Compound, Space group, System, lab value, Theory, Remark, Result
Ag4Br3Cl, Pm-3m, "Pb substituting for Ag (next to 6 Br), 1 in 16", -, DFT-r2SCAN, doubtful: it includes the strain energy of another functional's geometry, energy of substitution 0.74 eV
Ga4 S1 Se2 Te1, R3m, -, -, PBE+D3(BJ), -, a-axis lattice constant 3.824 Å; unit cell dimension c 47.53 Å
hafnium orthosilicate(010) surface, Cmmm, d_slab = 6.5 Å, -, DFT-PBEsol, -, valence band maximum below the vacuum level 7.37 eV
As7 Fe3 Ni1 Sb1, Pm, -, -, DFT-PBE, -, magnetic moment per atom 0.08 μB per atom
MgHgZn2O4 (magnesium mercury zinc oxide), P3m1, -, -, DFT-PBE, -, average volume per atom 13.6 Å³/atom
wurtzite indium(III) phosphide(11-20) surface, P63mc, d_slab = 10.4 Å, InP (F-43m): ionisation energy 5.7 eV (sum of gap and electron affinity), PBEsol+D3, -, valence band maximum below the vacuum level 5.39 eV
ordered CoGe0.25Si0.75, R3, "Co_Ge (q = 0) defect, calculated in a cell of 32 atoms", -, DFT-PBEsol, "doubtful: the moment doesn't fit the electron count, so bands are partly filled on this k-mesh", M_tot per cell 4.801 μ_B; maximum spin magnetic moment on a single atom 1.769 μ_B
Se1 Te1 W1, -, "P_Se defect in a sheet, sublattice concentration 1/12", -, DFT-r2SCAN, -, energy of substitution 1.27 eV
YAlO3, Imma, "neutral Li interstitial, 40-atom cell", -, DFT (LDA), "doubtful: the moment doesn't fit the electron count, so bands are partly filled on this k-mesh", M_tot per cell 0.836 μ_B; maximum spin magnetic moment on a single atom 0.186 μ_B
cadmium silicon diarsenide(11-20) surface, R3m, d_slab = 8.2 Å, -, DFT-PBE, doubtful: it includes the strain energy of another functional's geometry, E_surf 0.18 J/m^2
LiAg2Ge, Fm-3m, "(110) surface, 6.8 Å film", -, DFT-PBE, -, E_surf 0.70 J/m^2
dibarium nitride(10-11) surface, R-3m, d_slab = 10.1 Å, -, PET-MAD-S 1.6 (machine-learned potential), -, E_surf 0.31 J/m^2
GeSi3, Pmma, "neutral Ge interstitial, 32-atom cell", -, DFT-r2SCAN, doubtful: a label or description may not fit the structure that was computed, largest host-atom relaxation distance 2.485 Å
ordered Sn0.5Si0.5O2, Cmmm, "F_O defect (4-fold site), sublattice concentration 1/16", -, PBE+D3, doubtful: it includes the strain energy of another functional's geometry, energy of substitution -0.42 eV
t-hafnium dioxide, -, -, HfO2 (P21/c): volume 11.53 Å³/atom (diffraction), SevenNet-0 (machine-learned potential), -, average volume per atom 11.3 Å³/atom
zinc gallium oxide, I41/amd, "Mn_Zn defect, sublattice concentration 1/4", -, HSE03, -, theoretical electronic gap between occupied and empty levels 2.615 eV; M_tot per cell 5 μ_B; maximum spin magnetic moment on a single atom 4.507 μ_B